{"compound": "ScSbSeTe2", "system": "sheet", "method": "LDA", "remark": "doubtful", "ionisation energy [eV]": 6.03}
{"compound": "orthorhombic BCoFe", "space_group": "Ima2, no. 46", "system": "(001)-plane biaxial strain: -0.75%", "method": "GGA-PBEsol", "V/N [Å³ per atom]": 8.5}
{"compound": "hexagonal Hf3N8Si3", "space_group": "P-6, no. 174", "method": "GGA-PBEsol", "ρ_calc [g/cm^3]": 6.481, "mean distance to the closest neighbouring atom [Å]": 1.827, "lattice parameter a [Å]": 8.303, "length of lattice vector c [Å]": 3.141, "mean distance d_avg of the 4 nearest atoms from the Hf site [Å]": 2.015}
{"compound": "post-perovskite calcium iridate", "system": "(001)-plane biaxial strain: -0.5%", "method": "RPBE", "DOS within ~0.2 eV of EF [states/eV per atom]": 0.598, "spin polarisation near the Fermi level [%]": -8.33, "maximum local spin moment [μB]": 0.297}
{"compound": "luberoite (Pt5Se4)", "system": "(001)-plane biaxial strain: -1.5%", "measured": "unstrained Pt5Se4 (P21/c): volume = 18.35 Å³/atom (diffraction)", "method": "r²SCAN", "V/N [Å³ per atom]": 18.5}
{"compound": "cubic Ag2TiZn", "space_group": "Fm-3m, no. 225", "system": "same cell size and shape as ZnTiPt2", "method": "GGA-PBE", "theoretical band gap [eV]": 0.00}
{"compound": "cubic AlIr", "space_group": "Pm-3m, no. 221", "system": "same cell size and shape as NiAl", "method": "GGA-PBE", "remark": "without LO-TO splitting", "highest optical phonon frequency at Γ [cm^-1]": 365}
{"compound": "NiAs-type aluminum phosphide", "method": "r²SCAN", "V/N [Å³ per atom]": 16.0}
{"compound": "D022 VPd3", "space_group": "I4/mmm", "measured": "volume = 14.34 Å³/atom (diffraction)", "method": "GGA-PBE", "remark": "not the ground state", "V/N [Å³ per atom]": 14.7}
{"compound": "monoclinic As2Ga4NP", "space_group": "Cm, no. 8", "method": "GGA-PBE", "ρ_calc [g/cm^3]": 5.028, "mean distance to the closest neighbouring atom [Å]": 2.208, "lattice parameter a [Å]": 12.57, "b-axis lattice constant [Å]": 3.825, "length of lattice vector c [Å]": 6.619, "∠(a, c) of the conventional cell [deg]": 100.5}
{"compound": "cubic BiRb3", "space_group": "Fm-3m, no. 225", "method": "SevenNet-l3i5 (machine-learned potential)", "V/N [Å³ per atom]": 47.9}
{"compound": "LiCu3O2", "space_group": "R-3m", "method": "GGA-PBEsol", "Debye temperature from elastic constants [K]": 190.4}
{"compound": "monoclinic Al3As8B5", "space_group": "Pm, no. 6", "method": "PBE+D3(BJ)", "remark": "doubtful: it includes the strain energy of another functional's geometry", "enthalpy of formation [eV/atom]": 0.19}
{"compound": "Ge8Si7C", "space_group": "Cm", "system": "at 4 GPa", "method": "MACE-MPA-0 (machine-learned potential)", "V/N [Å³ per atom]": 19.4}
{"compound": "PdPt5", "space_group": "P-6m2", "method": "GGA-PBE", "ρ_calc [g/cm^3]": 19.13, "mean distance to the closest neighbouring atom [Å]": 2.760, "lattice parameter a [Å]": 2.760, "length of lattice vector c [Å]": 14.23, "mean distance d_avg of the 12 nearest atoms from the Pt site [Å]": 2.811}
{"compound": "LiPtCd2", "space_group": "Fm-3m", "system": "on the lattice of LiPtIn2", "method": "GGA-PBE", "DOS within ~0.2 eV of EF [states/eV per atom]": 0.341, "mean magnitude of the group velocity on the Fermi surface [10⁵ m/s]": 9.905}